Computed values

When NaTbSiO4 (space group Pnma, No. 62) is calculated with r²SCAN, the electronic permittivity is 2.89, the lowest optical vibration is 69 cm⁻¹, the highest vibration at Γ, with the longitudinal shift is 1060 cm⁻¹ and the width of negative permittivity between 770 and 1250 cm⁻¹ is 0 cm⁻¹.
We ran r²SCAN on CaHo3Ni4B16 (space group P4/nmm, No. 129) and found that its volume is 10 Å³ per atom.
We ran HSE on SnMoO3F2 (space group P1, No. 1) and found that its calculated least direct gap is 3.41 eV.
We ran rev-vdW-DF2 on InAlS2 (space group I4/mcm, No. 140) and found that its density is 3.74 g/cm³ and its states at Fermi level is 0.055 per eV per atom.
We ran r²SCAN+D4 on SbBr3 (space group Pnma) and found that its density is 4.35 g/cm³ and its energy above competing phases is -257 meV/atom. Experimentally, SbBr3 (phase not stated) has a density of 4.35 g/cm³ (298 K).
We ran phonons alone in r²SCAN, at 300 K on LiMgPdIn (space group F-43m, No. 216) and found that its mean free path of electrons at 300 K in r2SCAN is 17.6 nm.
We ran r²SCAN on Rb2ThF6 (space group P-62m, No. 189) and found that its density is 5.50 g/cm³, its energy above competing phases is -25 meV/atom and its cohesive energy is 5.29 eV/atom.
When LiCa3Ag2P3 (space group Amm2, No. 38) is calculated with an optimally tuned hybrid with spin-orbit coupling, the calculated band gap is 1.2 eV.
We ran r²SCAN on Na3Hg2 (space group P42/mnm, No. 136) and found that its energy of formation is -0.2 eV per atom. As measured, Na3Hg2 (P42/mnm) has a formation enthalpy of -96 kJ/mol, or -0.2 eV/atom (298 K).
When MgPd2Sn2 (space group P-3m1, No. 164) is calculated with GGA-PBEsol, the resistivity at 300 K of a square wire 8 nm wide is 21.9 μΩ cm.
When LiAcCl4 (space group I41/a, No. 88) is calculated with r²SCAN+rVV10, the energy of formation is -2.7 eV per atom.
When Mg2Ir5B2As (space group P4/mbm, No. 127) is calculated with PBEsol, quasi-harmonic to first order, the mean linear thermal expansion at 300 K by PBEsol is 8.5 10⁻⁶/K, the mean linear thermal expansion from 300 to 1000 K by PBEsol is 9.2 10⁻⁶/K, the mean Grüneisen parameter at 300 K by PBEsol is 2.07 and the thermal pressure coefficient at 300 K by PBEsol is 5.79 MPa/K.
We ran r²SCAN+rVV10 on RbCaI3 (space group R-3, No. 148) and found that its calculated least direct gap is 4.76 eV.
We ran r²SCAN+rVV10 on NiTeO4 (space group P21/c, No. 14) and found that its largest atomic moment is 1.64 μB, its magnetisation is 0.00 T and its lead of parallel spins over the best other order is -32 meV per magnetic atom.
We ran r²SCAN on RbSnF3 (space group R3c) and found that its volume is 21 Å³ per atom. In the lab, RbSnF3 (P21/c) shows a volume of 20.64 Å³/atom (296 K, diffraction).
We ran r²SCAN+D4 on ZnNbCl7 (space group P1) and found that its density is 2.89 g/cm³.